Computed values

r2SCAN+rVV10 predicts that CsAu2Te [R-3m] has a heat of formation of -0.3 eV atom⁻¹.
HSE predicts that K2TeBr2F4 [I4/mmm] has a theoretical direct band gap of 2.85 eV.
HSE gives ZnBeS2 [R3m] a theoretical bandgap energy of 3.9 eV.
r2SCAN+U predicts that LiMgFeF6 [P42nm] has a heat of formation of -3.2 eV atom⁻¹.
r²SCAN gives MgCu2-type cerium dialuminide a ρ_calc of 5.06 g/cm³, a formation energy with respect to competing phases of 5 meV/atom, a cohesive energy per atom of 4.24 eV atom⁻¹ and a density of states at the Fermi energy of 1.00 per eV per atom. In experiments on it, the density is 4.924 g/cm³ (X-ray density).
r2SCAN+U gives Rb3Ni2AuF9 [P4/mmm] a theoretical direct band gap of 0.70 eV.
r2SCAN+rVV10 predicts that TiMnIrPt [F-43m] has a ρ_calc of 13.76 g/cm³, a cohesive energy per atom of 6.26 eV atom⁻¹ and a density of states at the Fermi energy of 0.761 per eV per atom.
GGA-PBE predicts that YGaAl [P-6m2] has a volume per atom of 21 Å3/atom.
r²SCAN predicts that TiIrSi [P-62m] has a heat of formation of -1.0 eV atom⁻¹.
G0W0 with spin-orbit coupling predicts that CsTl2F3 [P-3m1] has a theoretical bandgap energy of 5.1 eV.
r2SCAN+rVV10 gives BaSrPb [Pnma] a heat of formation of -0.8 eV atom⁻¹.
r²SCAN gives double perovskite Sr2YOsO6 a weak magnetisation μ0M of 5.4 mT.
r2SCAN+U gives FeF4 (iron tetrafluoride) [P2_12_12] a formation energy with respect to competing phases of 37 meV/atom.
GGA-PBE predicts that SrPd2Ge2 [I4/mmm] has a heat of formation of -0.7 eV atom⁻¹.
r²SCAN predicts that Na3AgO2 [Ibam] has a heat of formation of -1.2 eV atom⁻¹.
r2SCAN+D3 predicts that NbTeI3 [P2/c] has a volume per atom of 36 Å3/atom.
r²SCAN gives CsNaCdO2 [Pnma] a total magnetic moment per atom of 0.0 μ_B/atom.
r2SCAN0 predicts that kalsilite (KAlSiO4) [P6_3] has a volume per atom of 14 Å3/atom. In the lab, it shows a volume of 14.32 Å³/atom (diffraction).
HSE gives RbLaHf2O6 [Pmc2_1] a theoretical direct band gap of 5.41 eV.
GGA-PBE gives Tl4Te3S8 [R32] a volume per atom of 30 Å3/atom.
r2SCAN+rVV10 gives CsLi2CuS2 [I4/mmm] a heat of formation of -1.2 eV atom⁻¹.
HSE predicts that SrSmAlO4 [I4mm] (remark: 4f levels left out) has a theoretical bandgap energy of 5.0 eV.
HSEsol gives cubic sodium selenoantimonate a total magnetic moment per atom of 0.0 μ_B/atom.
HSE predicts that K2CoO3 [Cmce] has a theoretical direct band gap of 3.15 eV and a ρ_calc of 2.97 g/cm³.
the RPA on the volume (on PBEsol's orbitals) predicts that Li2GeO3 (lithium metagermanate) [C2/m] has a V0 (RPA) of 8.39 Å3/atom. Experimentally, Li2GeO3 (Cmc21) has a volume of 10.66 Å³/atom (diffraction).
GGA-PBE gives La2IrSi [P-3m1] a volume per atom of 26 Å3/atom.
DD-r2SCANH with spin-orbit coupling predicts that Rb2NiCl6 [Fm-3m] has a theoretical bandgap energy of 2.6 eV.
r²SCAN gives Gd3Ni2 [C2/m] a total magnetic moment per atom of 4.6 μ_B/atom. Measurements on Gd3Ni2 (C2/m) find a net moment of 4.2 μB/atom (at 5 K, by magnetisation, on a polycrystal).
r2SCAN+rVV10 predicts that Cs2K2OI2 [I4/mmm] has a ρ_calc of 3.74 g/cm³, a formation energy with respect to competing phases of -1 meV/atom and a cohesive energy per atom of 2.87 eV atom⁻¹.
r2SCAN+rVV10 predicts that Bi3Se4Br [P2_1/m] has a heat of formation of -0.5 eV atom⁻¹.
PBEsol+U+V (U and V by linear response) gives CsV2HS2 [P4/mmm] (element: V) a largest atomic magnetic moment from PBEsol+U+V of 1.96 Bohr magnetons.
r²SCAN gives VMnIrGa [Imm2] a volume per atom of 14 Å3/atom.